DFT results

crystal, space group, case, functional, remark, result, experiment
GaFeO4, I41md, +1.6% biaxial strain in the (001) plane, r²SCAN, doubtful, ΔE vs. the undeformed cell 5.354 meV per atom, -
VNiSb, P63/mmc, -, HISS, -, magnetic moment 0.97 μ_B/atom, -
TlCuRb2F6, Fm-3m, -, MS1, -, average DOS within approximately ±0.2 eV of the Fermi level 0.404 states/eV per atom; largest atomic spin magnetic moment 0.000 μB, -
antimonic oxide, Pbam, -, TM, -, average DOS within approximately ±0.4 eV of the Fermi level 0.093 states/eV per atom; energy per atom referenced to the C2/c structure 83.86 meV per atom, -
In3BNAs3, Cm, -, PET-MAD-S 1.6 (machine-learned potential), -, V/N 21.3 Å3/atom, -
ruthenium tetraphosphide, C2221, -, HSE, -, formation energy per atom -0.58 eV atom⁻¹, -
tungsten hemicarbide, P-31m, +2% biaxial strain in the (11-20) plane, mBEEF, -, calculated electronic band gap 0.00 eV, "unstrained W2C (hexagonal): band gap 0 eV (a metal, no gap)"
TaSn3SSe7, P3m1, -, HSE06+D3(BJ), -, V/N 23.1 Å3/atom, -
Al3CoW2, R-3m, -, RPA@r2SCAN, -, formation energy per atom -0.20 eV atom⁻¹, -
tungsten silicide, Pnma, +1.6% biaxial strain in the (001) plane, DFT-LDA, -, V/N 14.2 Å3/atom, unstrained WSi2 (I4/mmm): volume 13.48 Å³/atom (diffraction)
Ni5GeAs, P4/mmm, -, GGA-PBEsol, -, V/N 11.8 Å3/atom, -
Pt2VSnSe8, P2/m, -, r2SCAN+rVV10, -, formation energy per atom -0.50 eV atom⁻¹, -
carbon diselenide, R-3c, -, vdW-DF-C09, -, calculated electronic band gap 2.24 eV, -
Eu4GeSTe4, I4mm, -, GGA-PBEsol, -, V/N 29.9 Å3/atom, -
GaInNb4C2, P-6m2, -, GGA-PBEsol, -, R at 589 nm 46.65 %; optical constant n at 589 nm 3.767; imaginary refractive index (589 nm) 2.349; optical constant n at 193 nm 2.091; imaginary refractive index (193 nm) 2.494, -
ZrHf2SiC4, P3m1, P3m1 order with 40% unlike pairs, evGW0@r2SCAN, -, calculated electronic band gap 1.53 eV, -